DFT results

Q: What does HSE06 give for monoclinic Mg<sub>2</sub>Sn<sub>2</sub>Se<sub>3</sub>Te (Cm) (biaxially strained by -2% in the (100) plane)?
A: The theoretical VBM–CBM gap is 0.60 eV.

Task: estimate the mBEEF result for cubic Pd (Fm-3m) (biaxially strained by -0.8% in the (110) plane).
Answer: theoretical VBM–CBM gap 0.00 eV
In experiments on unstrained Pd (Fm-3m), the band gap is 0 eV (a metal, no gap).

Task: estimate the GW (G₀W₀@PBEsol) result for hexagonal VP<sub>2</sub> (P6/mmm).
Answer: theoretical VBM–CBM gap 0.00 eV

Task: estimate the LAK result for Y2PdAuAl4 (Amm2).
Answer: theoretical VBM–CBM gap 0.00 eV

Q: What does HSE06 give for trigonal VSTe (P3m1)?
A: The theoretical VBM–CBM gap is 0.00 eV.

Q: What does PBEsol give for NaAuBaTe2 (P2/c)?
A: The theoretical VBM–CBM gap is 1.66 eV.

Q: What does HSE06 give for Sc2InN3 (I4/mmm) (at 5 GPa)?
A: The theoretical VBM–CBM gap is 1.56 eV.

Q: What does SG4 give for tetragonal TaNbAu (P4/nmm)?
A: The theoretical VBM–CBM gap is 0.00 eV.

Task: estimate the B3PW91 result for trigonal Hg<sub>6</sub>S<sub>5</sub>Se (P3m1) (remark: doubtful: the run may have ended in a false, metastable or unconverged electronic or spin state).
Answer: theoretical VBM–CBM gap 0.34 eV

Q: What does PBEsol give for tetragonal NaZnAsO<sub>4</sub> (I-4) (uniaxially strained by +2% along [100])?
A: The theoretical VBM–CBM gap is 2.95 eV.

Q: What does HSE06 give for cubic Co<sub>3</sub>NiSi<sub>8</sub> (Pm-3m) (biaxially strained by +1.5% in the (110) plane)?
A: The theoretical VBM–CBM gap is 0.00 eV.

Q: What does LDA give for orthorhombic LiHS (Ama2) (fixed LiHSe cell)?
A: The theoretical VBM–CBM gap is 3.12 eV.

Task: estimate the r2SCAN result for Hf2TiSe4S2 (C2/m).
Answer: theoretical VBM–CBM gap 0.33 eV

Q: What does TM give for orthorhombic SnCSi (Imm2) (biaxially strained by -1.2% in the (001) plane)?
A: The theoretical VBM–CBM gap is 0.00 eV.

Q: What does TASK give for cubic PtSe<sub>2</sub> (Fd-3m)?
A: The theoretical VBM–CBM gap is 1.30 eV.
Measurements on PtSe2 (1T, P-3m1) find a band gap of 0.62 eV (film, bilayer, scanning tunneling spectroscopy).

Task: estimate the HSE06+D3(BJ) result for 1T-SnSe2 (P-3m1).
Answer: theoretical VBM–CBM gap 1.32 eV
When SnSe2 (P-3m1) is measured, the band gap is 1.03 eV (n-type).

Task: estimate the HSE06 result for rhombohedral ZnCrF<sub>6</sub> (R-3).
Answer: theoretical VBM–CBM gap 3.16 eV

Task: estimate the HSE12s result for rhombohedral BaPbF<sub>6</sub> (R-3) (strained +6.75% in shear between [1-100] and [0001]).
Answer: theoretical VBM–CBM gap 5.74 eV

Task: estimate the rVV10 result for monoclinic HfSn<sub>2</sub>S<sub>5</sub>Se (Cm) (uniaxially strained by -3% along [001]).
Answer: theoretical VBM–CBM gap 0.30 eV

Q: What does PBEsol0 give for orthorhombic ZnBiI (Cmcm) (remark: doubtful)?
A: The theoretical VBM–CBM gap is 1.09 eV.

Q: What does r2SCAN-L give for delafossite AgInO<sub>2</sub>?
A: The theoretical VBM–CBM gap is 0.55 eV.
In experiments on it, the band gap is 2.05 eV (3-layer polytype, powder, diffuse reflectance).

Q: What does DD-r2SCANH give for orthorhombic InGaTe<sub>3</sub> (Cmc2<sub>1</sub>)?
A: The theoretical VBM–CBM gap is 1.20 eV.

Q: What does HSE06+D3 give for BI3 (P63/m) (at 8 GPa)?
A: The theoretical VBM–CBM gap is 2.54 eV.

Q: What does r2SCAN give for trigonal CaPtWO<sub>6</sub> (P312) (fixed SrPtWO<sub>6</sub> cell)?
A: The theoretical VBM–CBM gap is 2.29 eV.

Task: estimate the HSE06 result for trigonal Al<sub>3</sub>Rh<sub>2</sub> (P-3m1).
Answer: theoretical VBM–CBM gap 0.00 eV

Task: estimate the SCAN result for HfMoS2Te2 (P-6m2).
Answer: theoretical VBM–CBM gap 0.00 eV

Task: estimate the GLLB-SC result for tetragonal Sr<sub>2</sub>CdSe<sub>2</sub>F<sub>2</sub> (P-4m2) (fixed Ba<sub>2</sub>CdSe<sub>2</sub>F<sub>2</sub> cell).
Answer: theoretical VBM–CBM gap 3.10 eV

Task: estimate the HSE06 result for orthorhombic Sc<sub>3</sub>NiCu<sub>2</sub> (Cmmm) (biaxially strained by -3% in the (001) plane).
Answer: theoretical VBM–CBM gap 0.00 eV

Q: What does r2SCAN give for tetragonal RbZnAs (P4/nmm) (fixed KZnAs cell) (remark: doubtful: the gap is so narrow that the bands may be crossed or inverted)?
A: The theoretical VBM–CBM gap is 0.11 eV.

Task: estimate the HSE06 result for monoclinic Ca<sub>2</sub>LaN<sub>2</sub> (C2/m).
Answer: theoretical VBM–CBM gap 0.00 eV

Q: What does DD-RSH-CAM give for CsHSe (P-1)?
A: The theoretical VBM–CBM gap is 5.31 eV.

Q: What does r2SCAN+SOC give for monoclinic Sr<sub>2</sub>Ag<sub>3</sub>Al (Cm)?
A: The theoretical VBM–CBM gap is 0.00 eV.